Crystal & Space group & System & Theory & Remark & Result & measured \\
\hline
TmNi3As2 & Pmmn & - & r²SCAN+rVV10 & - & shear modulus 63 GPa; elastic modulus (E) 166 GPa & - \\
monoclinic SnHf$_{3}$O$_{8}$ & P2 & - & r²SCAN & without LO-TO splitting & highest optical phonon frequency at Γ 774 1/cm & - \\
Ca2ScTaO6 & P21/c & - & HSE & - & calculated min. direct gap 5.46 eV & - \\
TiP-type zirconium monoarsenide & P6$_{3}$/mmc & - & r²SCAN+rVV10 & - & formation energy from the elements -1.35 eV per atom & - \\
rhombohedral TaAl$_{31}$O$_{48}$ & R3 & - & r²SCAN & - & bulk modulus B$_{0}$ 253 GPa & - \\
Y2ZrO5 & C2/c & - & an estimate of Ce³⁺'s light (PBEsol ΔSCF and a learned potential's force constants) & in a strongly distorted host & estimated Stokes shift of the Ce³⁺ emission 0.28 eV; est. emission FWHM per band (Ce³⁺ doublet, 300 K) 222 meV & - \\
trigonal Bi$_{4}$As$_{2}$Se$_{3}$ & P-3m1 & - & the study of doping limits (r²SCAN+rVV10, against HSE06's band edges) & - & n-type Fermi-level pinning position below the conduction band edge -0.02 eV; E$_{pin}$(p-type) − E$_{VBM}$ 0.64 eV & - \\
fergusonite yttrium orthoniobate & C2/c & - & HSE06 (on a learned potential's structures, which DFT didn't relax again where its forces were small, with any size correction from that potential's own relaxations, and in HSE06's lattice) & here with no correction for the supercell's size & V_O diffusion barrier E$_{mig}$ for transport in all three directions at the HSE06 level 0.85 eV & - \\
tetragonal lanthanum copper oxyselenide & P4/nmm & - & HSE & - & calculated min. direct gap 2.72 eV & band gap = 2.8 eV (direct) \\
Zr6C5O & C2/m & (10-1) surface & r²SCAN & - & work function 3.12 eV & - \\
tetragonal Pd$_{12}$Mn$_{3}$Nb & P4/mmm & - & r²SCAN & - & net magnetization 0.00 Bohr magnetons per atom & - \\
Hf7ZrO16 & P-1 & - & r²SCAN+rVV10 & - & mean atomic volume 11.4 Å³ per atom & - \\
rhombohedral Ti$_{3}$CrSe$_{8}$ & R-3m & - & r²SCAN+rVV10 & - & formation energy from the elements -1.13 eV per atom & - \\
BaIn4Te7 & Pmn21 & - & r²SCAN+rVV10 & - & formation energy from the elements -0.69 eV per atom & - \\
Tl2TiO3 & Pnma & - & r²SCAN+rVV10 & - & shear modulus 16 GPa; elastic modulus (E) 42 GPa & - \\
orthorhombic InZnAgTe$_{3}$ & C222 & - & r²SCAN+rVV10 & - & net magnetization 0.00 Bohr magnetons per atom & - \\